DFT results

YGa₂ (P6/mmm) | PBEsol | lattice parameter a: 4.188 Å | c-axis lattice parameter: 4.022 Å; vs observed: a = 4.211, c = 4.112 Å (diffraction)
Pb2Sc2Se5 (P-3m1) | rev-vdW-DF2 | lattice parameter a: 4.051 Å | c-axis lattice parameter: 16.75 Å
NbTiO₄ (Cmmm) | PBE | lattice parameter a: 6.683 Å | cell parameter along the b axis: 6.825 Å | c-axis lattice parameter: 2.984 Å | calculated density: 4.997 g/cm^3 | mean NN distance: 2.003 Å | closest atom–atom distance: 1.987 Å
GaAl₅As₆ (Cm), Pb substitutional on Al (site 4 of 5), dopant: Pb, 20% | r2SCAN | lattice parameter a: 15.29 Å | cell parameter along the b axis: 4.061 Å | c-axis lattice parameter: 9.843 Å | average nearest-neighbor distance at the 4-coordinate dopant site: 2.755 Å | change in cell volume per atom: 7.033 %
Li₄PdCdIn₂ (R3m) | PBE | lattice parameter a: 4.652 Å | c-axis lattice parameter: 23.00 Å
NiSi₃P₄ (Fmm2), Tl substitutional on Si (site 2 of 2), 1-in-12 doping, with +0.75% equibiaxial strain parallel to (110) | PBEsol | lattice parameter a: 7.369 Å | cell parameter along the b axis: 7.356 Å | c-axis lattice parameter: 10.43 Å | average nearest-neighbor distance at the 4-coordinate dopant site: 2.516 Å | change in cell volume per atom: 1.412 %
FeCo₆Pt₇ (P4/mmm), Pb substitutional on Pt (site 3 of 4), dopant: Pb, 7.14% | PBE | lattice parameter a: 2.714 Å | c-axis lattice parameter: 26.36 Å | average nearest-neighbor distance at the 12-coordinate dopant site: 2.783 Å | change in cell volume per atom: 1.850 %
LiCl (R-3m), at a (111) biaxial strain of +1% | PBEsol | lattice parameter a: 3.614 Å | c-axis lattice parameter: 8.763 Å
ZrTaC₂ (R-3m), Hf substitutional on Ta, 1-in-7 replacement | PBEsol | lattice parameter a: 3.220 Å | c-axis lattice parameter: 15.85 Å | average nearest-neighbor distance at the 6-coordinate dopant site: 2.274 Å | change in cell volume per atom: 0.791 %
wurtzite SiC, Ga substitutional on Si, 1-in-18 replacement | PBEsol | lattice parameter a: 3.083 Å | c-axis lattice parameter: 5.077 Å | average nearest-neighbor distance at the 4-coordinate dopant site: 1.997 Å | change in cell volume per atom: 1.058 %
NbVO₅ (Cc), N substitutional on O (site 3 of 5), dopant: N, 5% | PBEsol | lattice parameter a: 12.37 Å | cell parameter along the b axis: 4.784 Å | c-axis lattice parameter: 5.484 Å | d_avg (doped site to nearest atom): 1.827 Å | change in cell volume per atom: 0.495 %
NaCrSe₂ (R-3m), I substitutional on Se, 1-in-14 replacement | r2SCAN | lattice parameter a: 3.803 Å | c-axis lattice parameter: 20.41 Å | average nearest-neighbor distance at the 3-coordinate dopant site: 2.887 Å | change in cell volume per atom: 2.830 %
Ti₅NbN₆ (P-3m1), Hf substitutional on Nb, 1-in-4 replacement | r2SCAN | lattice parameter a: 3.017 Å | c-axis lattice parameter: 14.86 Å | average nearest-neighbor distance at the 6-coordinate dopant site: 2.195 Å | change in cell volume per atom: 0.400 %
Ca₂Sc₂CP₂ (P-6m2), Ge substitutional on P, dopant: Ge, 12.5% | r2SCAN | lattice parameter a: 3.960 Å | c-axis lattice parameter: 11.58 Å | average nearest-neighbor distance at the 7-coordinate dopant site: 2.824 Å | change in cell volume per atom: 1.117 %
WMo₃S₆Se₂ (P3m1), N substitutional on Se (site 2 of 2), dopant: N, 25% | PBE+D3(BJ) | lattice parameter a: 3.159 Å | c-axis lattice parameter: 24.11 Å | average nearest-neighbor distance at the 3-coordinate dopant site: 2.049 Å | change in cell volume per atom: -3.047 %
SnSeS (Imma) | PBE | lattice parameter a: 7.539 Å | cell parameter along the b axis: 7.788 Å | c-axis lattice parameter: 10.75 Å | calculated density: 4.835 g/cm^3 | mean NN distance: 2.656 Å | closest atom–atom distance: 2.619 Å
CaB₆ (Pm-3m) | r2SCAN | lattice parameter a: 4.140 Å | calculated density: 2.456 g/cm^3 | mean NN distance: 1.868 Å | closest atom–atom distance: 1.672 Å; vs observed: a = 4.152 Å (CaB6 type, 300 K, X-ray diffraction), density 2.49 g/cm³ (298 K)
InGaAlP₃ (Imm2), Si substitutional on P (next to 2 Al and 2 In), 1-in-15 replacement | PBEsol | lattice parameter a: 3.914 Å | cell parameter along the b axis: 3.969 Å | average nearest-neighbor distance at the 4-coordinate dopant site: 2.477 Å | change in cell volume per atom: 0.548 %
MgZnO₂ (P3m1), Ga substitutional on Zn (site 1 of 2), 1-in-8 replacement | PBE | lattice parameter a: 3.301 Å | c-axis lattice parameter: 10.50 Å | average nearest-neighbor distance at the 4-coordinate dopant site: 1.920 Å | change in cell volume per atom: 0.835 %
Mo₄SSe₇ (P3m1) | r2SCAN+D3(BJ) | lattice parameter a: 3.285 Å | c-axis lattice parameter: 25.83 Å
TiPtS₂Se₂ (P-3m1), vanadium substitutional on Ti, 1-in-4 replacement | rev-vdW-DF2 | lattice parameter a: 3.583 Å | c-axis lattice parameter: 10.79 Å | average nearest-neighbor distance at the 6-coordinate dopant site: 2.450 Å | change in cell volume per atom: -1.592 %
Cs₂SiSe₄ (P-1), Ga substitutional on Si, 1-in-4 replacement | PBEsol | lattice parameter a: 7.357 Å | cell parameter along the b axis: 8.472 Å | c-axis lattice parameter: 9.649 Å | average nearest-neighbor distance at the 4-coordinate dopant site: 2.413 Å | change in cell volume per atom: -0.812 %
TiRuIr₂O₈ (Pmmm), Cl substitutional on O (next to 2 Ir and 1 Ru), 1-in-16 replacement | PBE | lattice parameter a: 3.168 Å | cell parameter along the b axis: 6.690 Å | c-axis lattice parameter: 6.413 Å | average nearest-neighbor distance at the 3-coordinate dopant site: 2.210 Å | change in cell volume per atom: 4.838 %
Zn₃InAlO₆ (R3m) | r2SCAN | lattice parameter a: 3.249 Å | c-axis lattice parameter: 41.28 Å
TiTaAl₄ (Amm2) | PBE | lattice parameter a: 4.002 Å | cell parameter along the b axis: 3.928 Å | c-axis lattice parameter: 12.26 Å
TiB (Pnma), P substituting for B, 1 in 16 | PBE | lattice parameter a: 6.152 Å | cell parameter along the b axis: 3.071 Å | c-axis lattice parameter: 4.586 Å | average nearest-neighbor distance at the 2-coordinate dopant site: 2.002 Å | change in cell volume per atom: 1.630 %
SiO₂, thin film exposing the (001) face, thickness t ≈ 9 Å | PBEsol | lattice parameter a: 7.123 Å | cell parameter along the b axis: 7.123 Å | mean NN distance: 1.591 Å | vertical height h between the lowest and highest atoms: 7.850 Å
Pd₅CdSe (P4/mmm), Pt substitutional on Pd (11-fold site), dopant: Pt, 20% | r2SCAN | lattice parameter a: 4.028 Å | c-axis lattice parameter: 7.122 Å | average nearest-neighbor distance at the 11-coordinate dopant site: 2.812 Å | change in cell volume per atom: 0.214 %
SrAgCuSi (R3m) | LDA | lattice parameter a: 4.215 Å | c-axis lattice parameter: 15.76 Å | calculated density: 5.900 g/cm^3 | mean NN distance: 2.628 Å | closest atom–atom distance: 2.437 Å
B1 RbF | PBE | lattice parameter a: 5.740 Å; vs observed: a = 5.63 Å (NaCl structure, x-ray diffraction)
MoSSe, 2D form | PBEsol | lattice parameter a: 3.202 Å | vertical height h between the lowest and highest atoms: 3.224 Å
Ge₂STe (Cm), Cl substitutional on S, -2% biaxial strain in the (100) plane ({0001} of the parent hexagonal lattice), 1 in 9 substituted | PBEsol | lattice parameter a: 7.340 Å | cell parameter along the b axis: 3.902 Å | c-axis lattice parameter: 6.664 Å | average nearest-neighbor distance at the 3-coordinate dopant site: 2.810 Å | change in cell volume per atom: 1.232 %